First-principles data

According to r2SCAN+D4, orthorhombic TeClF5 (tellurium chloropentafluoride) (space group Cmcm) has a ΔHf of -1.92 eV per atom. As measured, GdTaO4 (C2/c) has a saturation moment per atom of 1.147 μB (powder, saturating magnetisation at 2 K and 9 T). At the r²SCAN level, M'-gadolinium orthotantalate shows a maximum local moment m_max of 6.87 μ_B, a saturation magnetisation μ_0M_s of 0.00 T and an energy of the lowest non-ferromagnetic order relative to the ferromagnetic state of -1 meV per magnetic atom. At the r2SCAN+rVV10 level, hexagonal LiCaC2N (space group P63mc) shows a net magnetization of 0.00 μB per atom. At the r2SCAN+rVV10 level, monoclinic CuFeO(PO4) (space group C2/c) shows a maximum local moment m_max of 3.90 μ_B, a saturation magnetisation μ_0M_s of 0.00 T and an energy of the lowest non-ferromagnetic order relative to the ferromagnetic state of -87.2 meV per magnetic atom.